Calculated properties

mBJ run on monoclinic HfO2 (P21/c), +1% biaxial strain in the (001) plane finished: calculated minimum direct band gap = 5.621 eV; vs lab value: unstrained HfO2 (monoclinic, P21/c): smallest direct gap = 5.61 eV (powder, 300 K, diffuse reflectance)